Calculations on GeSiO4 in C2221 with DFT-r2SCAN yield a bulk modulus of 19 GPa. With PBE+D3(BJ), we obtain for orthorhombic Sb2Se3 in Pnma a lattice constant a of 11.68 Å, a lattice constant b of 3.989 Å, a lattice constant c of 11.31 Å, a density of 6.056 g/cm³, a mean distance to the nearest neighbour of 2.692 Å and a mean distance from Se to its nearest neighbour of 2.699 Å. In the lab, Sb2Se3 (Pnma) shows a = 11.781, b = 3.977, c = 11.631 Å (powder X-ray diffraction, on the paper's own axes) and a density of 5.84 g/cm³ (orthorhombic). Calculations on a neutral missing oxygen atom (VO) (site 2 of 2) in tetragonal CaPbMo2O8 in I-4 (24-atom simulation cell, with respect to the elemental phases) with DFT-r2SCAN yield a formation energy of 5.1 eV. Calculations on neutral lead on the tellurium site (PbTe) (site 1 of 2) in tetragonal ordered PbSe0.2Te0.8 in I4/mmm (supercell of 30 atoms) with AM05 yield a calculated gap between filled and empty levels of 0.000 eV. With SevenNet-l3i5 (machine-learned potential), we obtain for a bismuth substitutional on platinum (BiPt) in a sheet of PtTe2 (1/12 substitution) a substitution energy of 1.2 eV. With DFT (LDA), we obtain for the (0001) facet of hexagonal NbCo3 in P63/mmc (8.3 Å thick film) a calculated band gap of 0.0 eV. Calculations on an iodine substitutional on selenium (ISe) (site 1 of 3) in monoclinic HfPtSe3Te in Pm (x_I = 16.7%) with r2SCAN+rVV10 yield a density of states within about 0.4 eV of the Fermi level of 0.401 states/eV per atom. With PBE+SOC, we obtain for the (11-20) surface of Li2Pt in P6/mmm (8.3 Å film) a density of states within about 0.2 eV of the Fermi level of 0.309 states/eV per atom. Calculations on tetragonal Sr2SnTiO6 in P4mm with SevenNet-l3i5 (machine-learned potential) yield a formation energy of -2.7 eV per atom. Calculations on the (010) facet of orthorhombic ordered K0.8Na0.2Cl in Immm (6.2 Å thick film) with DFT (LDA) (remark: doubtful: it includes the strain energy of another functional's geometry) yield a surface energy of 0.2 J/m². With WC, we obtain for the (001) facet of monoclinic Ga2Al2GeO8 in C2/m (15.2 Å thick film) (remark: doubtful: it includes the strain energy of another functional's geometry) a surface energy of 1.8 J/m². Calculations on a sheet of CrPS4 with DFT-PBEsol yield a net magnetic moment of 0.5 μB per atom.